Computed values

1. Cs2HfI6 (Fm-3m): DFT (PBE) V/N 48.0 Å³ per atom [observed: volume 43.46 Å³/atom (diffraction)]
2. fcc Ir (Fm-3m), at 5 GPa: r2SCAN meta-GGA V/N 14.0 Å³ per atom [observed: Ir (Fm-3m) at ambient pressure: volume 14.15 Å³/atom (diffraction)]
3. TiTaGe2 (P4/mmm): DFT (PBEsol) V/N 15.8 Å³ per atom
4. zincite (ZnO), +2.25% axial strain in the [0001] direction: vdW-DF-cx V/N 12.0 Å³ per atom [observed: unstrained ZnO (P63mc): volume 11.90 Å³/atom (298 K, diffraction)]
5. BaCu2Se2 (I4/mmm): DFT (PBEsol) V/N 20.6 Å³ per atom [observed: volume 21.52 Å³/atom (diffraction)]
6. rorisite (CaFCl) (P4/nmm), (001) plane strained biaxially by +1.5%: PET-OMat-S (machine-learned potential) V/N 17.8 Å³ per atom [observed: unstrained CaFCl (P4/nmm): volume 17.23 Å³/atom (diffraction)]
7. L12 LuAl3 (Pm-3m): r2SCAN meta-GGA V/N 18.0 Å³ per atom
8. zinc-blende GaP, P = 2 GPa: PET-OMat-S (machine-learned potential) V/N 20.4 Å³ per atom [observed: GaP (F-43m) at ambient pressure: volume 20.24 Å³/atom (diffraction)]
9. C54-TiSi2, +1.5% axial strain in the [010] direction: r2SCAN meta-GGA V/N 14.2 Å³ per atom [observed: unstrained TiSi2 (Fddd): volume 14.14 Å³/atom (diffraction)]
10. Sr2CaNBi (P4/mmm): PET-OMAD-S (machine-learned potential) V/N 26.0 Å³ per atom
11. rock-salt CaS, -2% axial strain in the [001] direction: r2SCAN+rVV10 V/N 22.6 Å³ per atom [observed: unstrained CaS (Fm-3m): volume 23.03 Å³/atom (diffraction)]
12. GaInP2 (P3m1): DFT (PBEsol) V/N 22.7 Å³ per atom
13. K4BrCl3 (Pm-3m): DFT (PBEsol) V/N 31.8 Å³ per atom
14. Li2PtGa (F-43m): r2SCAN meta-GGA V/N 13.7 Å³ per atom [observed: volume 13.97 Å³/atom (diffraction)]
15. TaNb2CN2 (P-6m2): rVV10 V/N 11.4 Å³ per atom
16. α-NiS, P = 10 GPa: SevenNet-0 (machine-learned potential) (remark: doubtful: it relaxed to a cell whose proportions differ from the given one's by over 8%) V/N 12.1 Å³ per atom [observed: NiS (P63/mmc) at ambient pressure: volume 13.71 Å³/atom (300 K, diffraction)]
17. CaF2-type PtGa2, (110) plane strained biaxially by -2%: DFT-LDA V/N 16.7 Å³ per atom [observed: unstrained PtGa2 (Fm-3m): volume 17.21 Å³/atom (diffraction)]
18. GeSiC2 (P-6m2), -1% uniaxial strain along [1-100]: PBE+D3 V/N 15.5 Å³ per atom
19. pyrite-type RuS2: DFT (PBEsol) V/N 14.5 Å³ per atom [observed: volume 14.72 Å³/atom (diffraction)]
20. hexagonal La2O3, +1% axial strain in the [11-20] direction: DFT (PBEsol) V/N 16.0 Å³ per atom [observed: unstrained La2O3 (Ia-3): volume 18.62 Å³/atom (diffraction)]
21. Mg3LuSc2 (P-3m1): DFT-LDA V/N 22.3 Å³ per atom
22. B2 ZrRu (Pm-3m): DFT-LDA V/N 16.6 Å³ per atom [observed: volume 17.16 Å³/atom (diffraction)]
23. B2PSb (R3m), +3% axial strain in the [0001] direction: PBE+D3 V/N 15.1 Å³ per atom
24. cubic LiI, -1% axial strain in the [001] direction: DFT (PBE) V/N 27.6 Å³ per atom [observed: unstrained LiI (Fm-3m): volume 27.00 Å³/atom (diffraction)]